Compound  Symmetry  System  lab value  Theory  Remark  Calculated band gap Eg [eV]
Cd2 Eu1 Sb2(0001)  P-3m1, no. 164  7.4 Å film  bulk Cd2 Eu1 Sb2 (P-3m1): band gap 0.52 eV (4 K, infrared transmission edge)  PBEsol  -  0.00
Mo1 O4 Zr1(1 1 0)  I41/amd, no. 141  7.0 Å film  -  HSE06  doubtful: two programs disagree under PBEsol  2.51
Ba5 Cd6  P-6m2, no. 187  -  -  r2SCAN  -  0.00
Cd1 Mg1 S1 Te1  Cm, no. 8  -  -  LDA (VWN)  -  1.04
Si2GeO6  C2  -  -  HSEsol  -  6.71
BaSr2Ag6  P6/mmm  (10-10) surface, 7.1 Å film  -  HSE06  -  0.00
Ca2W2N5  C2/m  (110) surface, 14.0 Å film  -  r2SCAN  -  0.16
Al1 In1 Pd2  P4/mmm, no. 123  -  -  HSE06  -  0.00
Ag4 Mg5 Pd1(1 0 1)  P4/mmm, no. 123  12.7 Å film  -  SOGGA  -  0.00
Ca1 P1 Pt1(0 0 1)  P213, no. 198  9.3 Å film  -  HSE06  -  0.00
Ag1 Cs2 I6 La1(10-10)  P-3m1, no. 164  21.7 Å film  -  HSE06  -  3.48
YZrZn2  -  (110) film, about 7 Å thick (on the ordered crystal's own axes), with La for the outermost Y  -  WC  -  0.00
C1 S1 Y2(11-20)  P63/mmc, no. 194  3.7 Å film  -  HSE06  -  1.68
Pr2O2Te  I4/mmm  (100) surface, 5.9 Å film  Pr2O2Te (I4/mmm): optical gap 2.6 eV (roughly, at an unstated temperature, from a diffuse-reflectance Tauc plot, on a powder)  PBEsol+SOC  -  0.00
Ge2 Ru3 Ta1  P4/mmm, no. 123  -  -  LDA  -  0.00
alpha-SnO  P4/nmm  -  band gap 0.7 eV  rev-vdW-DF2  -  0.21